Computed values

According to HSEsol, AlSiTe3 (P-31m, No. 162) has a theoretical band gap of 1.73 eV.
According to r2SCAN, Sr2ReTcO6 (Fm-3m, No. 225) has a theoretical band gap of 0.63 eV.
According to HSE06, AuClF (Ibam, No. 72) has a theoretical band gap of 2.39 eV.
At the r2SCAN level, Ba2PaTiO6 (Fm-3m, No. 225) shows a theoretical band gap of 0.22 eV.
According to PBE, Ta2OsB2 (P4/mnc) (no spin) has a theoretical band gap of 0.00 eV.
At the DD-r2SCANH with spin-orbit coupling level, LaLuO3 (Pnma) shows a theoretical band gap of 7.23 eV. As measured, it has an optical gap of 5.6 eV (at an unstated temperature, on a single crystal).
At the HSE06 level, Nd2(O2)3 (R-3c, No. 167) (remark: 4f levels left out) shows a theoretical band gap of 5.67 eV.
At the HSE06 level, Sr2TmNbO6 (Imm2) (remark: 4f levels left out) shows a theoretical band gap of 4.60 eV.